Within DFT-LDA, potassium blue bronze (K3Mo10O30) is found to have a formation energy per atom of -2.29 eV/atom.
Within B3LYP, Cs3Bi2Br9 [P-3m1] is found to have a V/N of 44.4 A^3/atom. Experimentally, it has a volume of 38.79 Å³/atom (diffraction).
Within DFT-LDA, NaB3O5 [P21/c, no. 14] is found to have a calculated bandgap energy of 5.28 eV.
Within r²SCAN+D3, hcp Zn [P63/mmc, no. 194] is found to have a unit-cell edge length a of 2.610 Å and a unit cell dimension c of 4.721 Å. In experiments on it, a = 2.66, c = 4.93 Å.
Within BEEF-vdW, YAu3 [Pmmn] is found to have a unit-cell edge length a of 5.079 Å, a b of 6.320 Å and a unit cell dimension c of 5.201 Å.
Within r²SCAN0, inverse spinel CoFe2O4 [Imma, no. 74] is found to have a calculated lowest direct bandgap of 3.54 eV.
zinc-blende CdS [F-43m] was studied in HSEsol, where its B0 equals 65 GPa. As measured, CdS (hexagonal, P63mc) has a bulk modulus of 59 GPa (polycrystal, 293 K).
Zn2P2S6 [C2/m, no. 12] (at the r2SCAN+rVV10 geometry) was studied in HSE06 hybrid DFT, where its calculated bandgap energy equals 3.18 eV. When it is measured, the band gap is 3.5 eV.
antifluorite Mg2Sn [Fm-3m] was studied in r²SCAN+rVV10, corrected for spin-orbit coupling, where its calculated bandgap energy equals 0.00 eV. When it is measured, the band gap is 0.33 eV (antifluorite, 0 K).
Within r²SCAN+rVV10, AlB2-type VB2 [P6/mmm] is found to have a formation energy per atom of -0.79 eV/atom. In the lab, it shows a formation enthalpy of -203.67 kJ/mol (298 K).
jeppeite (K2Ti6O13) was studied in HSE06 hybrid DFT, where its unit-cell edge length a equals 15.647 Å, its b equals 3.775 Å, its unit cell dimension c equals 9.107 Å and its lattice angle β equals 100.11 °.
MgAl2O4 spinel was studied in HSE06+D3 (remark: without LO-TO splitting), where its top zone-centre optical mode equals 794 cm-1. In experiments on it, the highest zone-centre phonon is 782 cm⁻¹ (cubic spinel, single crystal, Raman spectroscopy).